CrSeCl (P3m1) | r2SCAN | density: 4.05 g/cm³ | energy above competing phases: -19 meV/atom | cohesive energy: 3.60 eV/atom
AcCuS2 (Cmc21) | r2SCAN | formation energy: -1.7 eV/atom
HgZn2Cl6 (C2/m) | HSE06 | calculated least direct gap: 4.35 eV
Gd3CdC (Pm-3m) | r2SCAN | net magnetic moment: 4.5 μB/atom
TiBi2 (Fddd) | r2SCAN | volume: 24 Å³/atom
Cs2LaTe2Cl (P-3m1) | r2SCAN+rVV10 | formation energy: -1.9 eV/atom
LiMn2BO4 (Pc) | r2SCAN | net magnetic moment: 0.0 μB/atom
TiNbSe2 (P-3m1) | r2SCAN | density: 7.12 g/cm³ | energy above competing phases: 148 meV/atom | cohesive energy: 5.00 eV/atom | states at Fermi level: 0.66 per eV per atom
KTcCl6 (I-4) | HSE06 | calculated least direct gap: 0.58 eV
ScNiB4 (Cmmm) | PBE | shear modulus: 146 GPa | Young's modulus: 355 GPa
AlF3 (Cmmm) | r2SCAN | formation energy: -3.8 eV/atom; vs measured: AlF3 (R-3c): formation enthalpy -1510 kJ/mol (298 K)
RbTlBr3 (P21/c) | r2SCAN+rVV10 | volume: 38 Å³/atom
PbPSe3 (P21/c) | r2SCAN | volume: 27 Å³/atom
MgIr2Zn (Fm-3m) | r2SCAN | bulk modulus: 193 GPa
Th6Au3Sn (P63mc) | r2SCAN | density: 12.23 g/cm³ | cohesive energy: 5.29 eV/atom
CaCo4O5 (P21) | r2SCAN+U | largest atomic moment: 2.46 μB | magnetisation: 0.00 T | lead of parallel spins over the best other order: -44 meV per magnetic atom
Tl2CuMoF6 (Fm-3m) | r2SCAN+U (remark: the magnetic order is undecided) | net magnetic moment: 0.0 μB/atom
LiMnZnSb2 (I212121) | r2SCAN | calculated band gap: 0.0 eV
Ag2NiO2 (P-3m1) | r2SCAN | net magnetic moment: 0.0 μB/atom
Li2MoReAl2 (P4/nmm) | r2SCAN | net magnetic moment: 0.0 μB/atom
MnCo2As (Cmcm) | r2SCAN | formation energy: -0.2 eV/atom
Ca2PaSi6 (P-3m1) | PBEsol | volume: 21 Å³/atom
Ag2HgP2 (C2/m) | r2SCAN+rVV10 | formation energy: 0.0 eV/atom
VMo2Re (Immm) | r2SCAN | bulk modulus: 284 GPa
ZrAs (P63/mmc) | r2SCAN | formation energy: -1.3 eV/atom
SrMn2O4 (I41/a) | r2SCAN | volume: 12 Å³/atom
Hf2Ge (I4/mcm) | r2SCAN | density: 12.39 g/cm³ | energy above competing phases: -56 meV/atom | cohesive energy: 6.25 eV/atom | states at Fermi level: 0.37 per eV per atom
RbCaBr3 (Pnma) | PBE | formation energy: -2.0 eV/atom
Li2ZnGeSe4 (I-4) | r2SCAN+rVV10 | volume: 23 Å³/atom; vs measured: Li2ZnGeSe4 (Pc): volume 23.15 Å³/atom (296 K, diffraction)
CH3O2N3S (P-1) | r2SCAN+D4 | net magnetic moment: 0.0 μB/atom
CsKSnI (I-42m) | r2SCAN+rVV10 | density: 3.25 g/cm³ | cohesive energy: 2.66 eV/atom
AgCrPS5 (C2/m) | r2SCAN+rVV10 | formation energy: -0.4 eV/atom